- TiHfCN (space group P3m1): r²SCAN+D3(BJ)-ATM volume per atom 11 A^3/atom
- W3Mo (space group Pm-3m): PET-MAD-S 1.6 (machine-learned potential) volume per atom 16 A^3/atom
- fluorite-type LaH2: MS2 volume per atom 15 A^3/atom [experiment: volume = 15.00 Å³/atom (diffraction)]
- wurtzite ZnS, +1.6% uniaxial strain along [0001]: DFT (PBEsol) volume per atom 19 A^3/atom [experiment: unstrained ZnS (P63mc): volume = 19.81 Å³/atom (diffraction)]
- ordered Sc0.5In0.5N (space group P4/mmm): PET-OMAD-S (machine-learned potential) volume per atom 12 A^3/atom
- In3La (space group Pm-3m): PET-OMAD-S (machine-learned potential) volume per atom 26 A^3/atom
- Al3PSb2 (space group Imm2): PET-OMAD-S (machine-learned potential) volume per atom 26 A^3/atom
- B1 SrO, at 6 GPa: DFT-LDA volume per atom 15 A^3/atom [experiment: SrO (Fm-3m) at ambient pressure: volume = 17.01 Å³/atom (diffraction)]
- AlB2-type ZrB2: DFT (PBE) volume per atom 10 A^3/atom [experiment: volume = 10.18 Å³/atom (diffraction)]
- wurtzite HgS (space group P6_3mc): DFT-LDA volume per atom 25 A^3/atom [experiment: HgS (F-43m): volume = 25.05 Å³/atom (diffraction)]
- TiPbSe3 (space group P4mm): r2SCAN meta-GGA volume per atom 28 A^3/atom
- ZrSiC2 (space group P3m1), -1.2% uniaxial strain along [11-20]: PET-OMat-S (machine-learned potential) volume per atom 14 A^3/atom